First-principles data

As measured, Au2Pb (Fd-3m) has a volume of 20.75 Å³/atom (diffraction). According to DFT-PBE, Au2Pb (Fd-3m) has an average volume per atom of 22.3 Å3/atom.
At the PET-OMAD-S (machine-learned potential) level, SnSi5Ge6 (Pm) shows an average volume per atom of 22.3 Å3/atom.
According to PBE+U, CoTiGd₃ (C2/m, monoclinic) has an average volume per atom of 25.3 Å3/atom.
As measured, InP (F-43m) has a volume of 25.03 Å³/atom (diffraction). At the PET-OMat-S (machine-learned potential) level, wurtzite InP shows an average volume per atom of 26.4 Å3/atom.
According to DFT-r2SCAN, Ti₄CN₃ (Pmmm, orthorhombic) (at a pressure of 3 GPa) has an average volume per atom of 9.5 Å3/atom.
Experimentally, BaRuO3 (R-3m) has a volume of 13.78 Å³/atom (diffraction). At the DFT-PBE level, cubic perovskite BaRuO3 (Pm-3m) (remark: doubtful) shows an average volume per atom of 13.5 Å3/atom.
At the DFT-PBEsol level, BSb (F-43m) shows an average volume per atom of 17.8 Å3/atom.
At the GFN1-xTB (tight binding) level, W₄S₇Te (Cm, monoclinic) (ε_[100] = +0.8%, uniaxial) shows an average volume per atom of 17.5 Å3/atom.
At the PET-OMat-S (machine-learned potential) level, Zr₂TiHfS₈ (C222, orthorhombic) (-1.5% (100) biaxial strain) shows an average volume per atom of 23.0 Å3/atom.
In the lab, TaC (Fm-3m) shows a volume of 11.04 Å³/atom (diffraction). According to PET-OMat-S (machine-learned potential), TaC (P3m1, trigonal) has an average volume per atom of 14.2 Å3/atom.
According to r²SCAN+SOC, MoSiC₂ (P3m1, trigonal) (+1% (10-10) biaxial strain) has an average volume per atom of 11.8 Å3/atom.
According to PET-OMat-S (machine-learned potential), Hg₄TeSe₃ (P-43m, cubic) (+2% (001) biaxial strain) has an average volume per atom of 32.7 Å3/atom.
According to PET-MAD-S 1.6 (machine-learned potential), Al₂MgCGe (P3m1, trigonal) (at a pressure of 3 GPa) has an average volume per atom of 14.9 Å3/atom.
Experimentally, CuTi (P4/mmm) has a volume of 14.08 Å³/atom (diffraction). At the MACE-MPA-0 (machine-learned potential) level, CuTi (R-3m, rhombohedral) shows an average volume per atom of 14.5 Å3/atom.
According to DFT-PBE, MgZnO2 (Pm) has an average volume per atom of 12.3 Å3/atom.
Measurements on Ga3Nb (I4/mmm) at ambient pressure find a volume of 15.65 Å³/atom (293 K, diffraction). According to DFT-PBE, D022 Ga₃Nb (at a pressure of 15 GPa) has an average volume per atom of 14.6 Å3/atom.
At the PET-OMAD-S (machine-learned potential) level, HfZrSi2 (Pmc21) shows an average volume per atom of 17.0 Å3/atom.
According to AM05, Nb₃TaC₂N₂ (C2/m, monoclinic) (+4.5% (100) biaxial strain) has an average volume per atom of 11.3 Å3/atom.
At the PET-OMat-S (machine-learned potential) level, CoMo (R-3m, rhombohedral) (+1.5% (0001) biaxial strain) shows an average volume per atom of 13.5 Å3/atom.
At the DFT-r2SCAN level, VTaSe₅ (Cmcm, orthorhombic) (at a pressure of 6 GPa) shows an average volume per atom of 26.7 Å3/atom.
At the PET-OMat-S (machine-learned potential) level, Al₂In₃P₂Sb₃ (Imm2, orthorhombic) shows an average volume per atom of 29.7 Å3/atom.
At the PET-MAD-S 1.6 (machine-learned potential) level, V₃NbC₂N₂ (Pmm2, orthorhombic) shows an average volume per atom of 9.5 Å3/atom.
Experimentally, BaSe (Fm-3m) has a volume of 35.94 Å³/atom (diffraction). At the r²SCAN+D3(BJ) level, rock salt BaSe shows an average volume per atom of 36.4 Å3/atom.
At the MACE-MPA-0 (machine-learned potential) level, LiLaZrTiO6 (P2/m) shows an average volume per atom of 12.7 Å3/atom.